{"compound": "magnesiocoulsonite (MgO₄V₂)", "method": "LDA (VWN)", "remark": "not the ground state", "D(E) averaged from about 0.4 eV below to about 0.4 eV above EF [states/eV per atom]": 0.712, "spin polarization around the Fermi energy [%]": 61.98, "largest local spin magnetic moment μ_spin [μB]": 1.435, "expt.": "ordered moment 0.47 μB (for V, the component along c, at a low temperature, by neutron diffraction, on a single crystal)"}
{"compound": "AuCu₂Sn", "space_group": "#119", "method": "DFT-PBEsol", "remark": "without LO-TO splitting", "maximum zone-center phonon frequency (no LO-TO splitting) [cm^-1]": 170}
{"compound": "AlF₆LiRb₂", "space_group": "#225", "method": "DFT (LDA)", "mean atomic volume [Å3/atom]": 12.1}
{"compound": "Ba₂O₆SnTi", "space_group": "#225", "method": "DFT-r2SCAN", "Γ-point frequency of the computational cell's topmost phonon branch [cm^-1]": 755.0}
{"compound": "Cd₂O₃Zn", "space_group": "#9", "method": "DFT-r2SCAN", "min. Zn–1NN distance [Å]": 1.966, "longest Zn bond length in the first coordination shell [Å]": 1.986}
{"compound": "NbNi₄Rh", "space_group": "#216", "method": "DFT-HSE06", "formation energy per atom [eV/atom]": -0.15}
{"compound": "NaNCO", "space_group": "R-3", "system": "at 4 GPa", "method": "DFT-r2SCAN", "remark": "without LO-TO splitting", "maximum zone-center phonon frequency (no LO-TO splitting) [cm^-1]": 2219}
{"compound": "Ag₂AlBS₄", "space_group": "#82", "method": "vdW-DF-cx", "orientationally averaged effective hole mass (harmonic average) [m_0]": 0.879}
{"compound": "BaSe₃Si", "space_group": "#12", "method": "MACE-MPA-0 (machine-learned potential)", "formation energy per atom [eV/atom]": -1.13}
{"compound": "AgAuGeSe₄Zn", "space_group": "#82", "method": "MS0", "formation energy per atom [eV/atom]": -0.24}
{"compound": "AsBa₂F₂SbZn₂", "space_group": "#99", "method": "PET-MAD-S 1.6 (machine-learned potential)", "remark": "without LO-TO splitting", "maximum zone-center phonon frequency (no LO-TO splitting) [cm^-1]": 255}
{"compound": "CaSe₃Sn₂", "space_group": "#71", "system": "[001]–[010] shear strain: +2.25%", "method": "DFT-PBEsol", "remark": "doubtful", "static k value": 95.7}
{"compound": "Br₄KPdRb", "space_group": "#47", "system": "[001]–[100] shear strain: +2.25%", "method": "DFT-PBEsol", "elastic strain energy [meV per atom]": 0.357, "shear stress component [GPa]": 0.146}
{"compound": "ordered Mg₀.₈Zn₀.₂S₀.₈Te₀.₂", "space_group": "#82", "method": "DFT-HSE06", "calculated band-gap energy [eV]": 3.69}
{"compound": "sodium hydrosulfide", "space_group": "#11", "system": "lattice fixed to that of NaHSe", "method": "DFT-HSE06", "calculated band-gap energy [eV]": 3.96}
{"compound": "CHf₄", "space_group": "#221", "method": "DFT-PBEsol", "mean atomic volume [Å3/atom]": 18.4}